Calculated properties

| Compound | Space group | experimental value | Theory | Atomic volume [Å3/atom] |
|---|---|---|---|---|
| CaInF3 (calcium indium fluoride) | R-3c | - | DFT-r2SCAN | 17.3 |
| SnO2 (tin dioxide) | P42/mmc | SnO2 (P42/mnm): volume = 11.91 Å³/atom (diffraction) | r²SCAN+rVV10 | 28.2 |
| Ba3Y2Ge2Se4 | R-3m | - | r²SCAN+rVV10 | 29.2 |
| rhombohedral antimony | R-3m | volume = 30.20 Å³/atom (diffraction) | r²SCAN+rVV10 | 30.7 |
| CsLiZn2Br6 (cesium lithium zinc bromide) | P1 | - | r²SCAN+rVV10 | 30.0 |
| Hf3Te2 (hafnium telluride) | I4/mmm | - | r²SCAN+rVV10 | 24.8 |
| Zn2BeTe3 (zinc beryllium telluride) | Cmc21 | - | r²SCAN+rVV10 | 26.1 |
| ThInSnSb | P21/m | - | DFT-r2SCAN | 28.8 |
| Ca2TiNbO6 (calcium titanium niobium oxide) | P21/c | - | DFT-r2SCAN | 11.7 |
| MgHfZrN3 (magnesium hafnium zirconium nitride) | Imm2 | - | DFT-r2SCAN | 11.4 |
| LaFeGe2O7 | P21/c | - | r²SCAN+U | 13.0 |
| Mg4HfS6 | C2/m | - | DFT-r2SCAN | 19.2 |
| (NO2)BiF6 | Cmmm | - | r²SCAN+rVV10 | 13.6 |
| FeCo2Ni intermetallic | P4/mmm | - | DFT-r2SCAN | 10.9 |
| Sr2AgZn2V3O12 | I41/acd | - | DFT-r2SCAN | 12.8 |
| Ti2TaO3 (titanium tantalum oxide) | P-6 | - | DFT-r2SCAN | 10.8 |